DFT results

formula, symmetry, case, experiment, functional, result
C15 Fe2Zr, -, -, "ordered moment = 2.11 μB (single crystal, for Fe, 4.2 K, polarized and unpolarized neutron diffraction)", MS2, density of electronic states g(E) within roughly 0.4 eV on either side of the Fermi level 0.734 states/eV per atom; spin polarization ratio near the Fermi energy -11.80 %; max. atomic spin moment m_s 1.895 μB
AlCuPt2, "P4/mmm, #123", -, -, GGA-PBE, density of electronic states g(E) within roughly 0.4 eV on either side of the Fermi level 0.223 states/eV per atom
Fe2As, P4/nmm, -, "ordered moment = 1.28 μB (for Fe, 290 K, Fe I site)", r²SCAN+rVV10, density of electronic states g(E) within roughly 0.4 eV on either side of the Fermi level 0.580 states/eV per atom; spin polarization ratio near the Fermi energy -36.01 %; max. atomic spin moment m_s 2.932 μB
beta1-NiZn, P4/mmm, -, -, r²SCAN, density of electronic states g(E) within roughly 0.4 eV on either side of the Fermi level 0.335 states/eV per atom
AlInNSb, "R3m, #160", "Si_N center, 1 in 7", -, GGA-PBE, density of electronic states g(E) within roughly 0.4 eV on either side of the Fermi level 0.210 states/eV per atom
GaMg6Sb, "Pmm2, #25", -, -, r²SCAN, density of electronic states g(E) within roughly 0.4 eV on either side of the Fermi level 0.406 states/eV per atom
WNbS2Se2, "P-6m2, #187", -, -, optB88-vdW, density of electronic states g(E) within roughly 0.4 eV on either side of the Fermi level 0.401 states/eV per atom
Ti2Ni2GePt, "Pmn21, #31", -, -, r²SCAN, density of electronic states g(E) within roughly 0.4 eV on either side of the Fermi level 0.755 states/eV per atom